| Compound | Symmetry | Case | Functional | Average volume per atom [Å^3/atom] | lab value |
|---|---|---|---|---|---|
| CuSiP<sub>2</sub> | #115 | - | PET-OMat-S (machine-learned potential) | 17.9 | - |
| Bi<sub>2</sub>GeO<sub>5</sub> | #36 | +1% biaxial strain in the (001) plane | PBEsol | 14.6 | unstrained Bi2GeO5 (Cmc21): volume 14.46 Å³/atom (diffraction) |